compound & symmetry & system & functional & remark & result & experimental value \\
\hline
L12 PdCu3 & Pm-3m & uniaxially strained by -1% along [111] & r2SCAN meta-GGA & - & unit-cell parameter a 3.673 angstrom; theoretical density 9.959 g/cc; ⟨dNN⟩ 2.586 angstrom; shortest Pd–X distance (X in the first shell) 2.586 angstrom; first-shell Pd bond distance (max.) 2.608 angstrom; average transverse strain 0.314 % & unstrained PdCu3 (L1_2, Pm-3m): a = 3.722 Å \\
V-Cu-Cd compound VCuCd2 & P4/mmm & - & N12 & not the ground state & bulk modulus 93 GPa & - \\
Co-Pd-Au-In compound CoPdAu2In & P3m1 & uniaxially strained by +2% along [0001] & HSE06 hybrid DFT & - & density of states N(E) averaged over approximately EF ± 0.4 eV 0.370 states/eV per atom; maximum local spin moment 2.144 μB; E(ε) − E(0) 2.823 meV/atom; σ_uniaxial (tensile > 0) 1.734 GPa & - \\
cerium cobalt silicide (CeCoSi) & P4/nmm & - & WC & - & computed bandgap 0.00 eV & band gap 0 eV (a metal, no gap) \\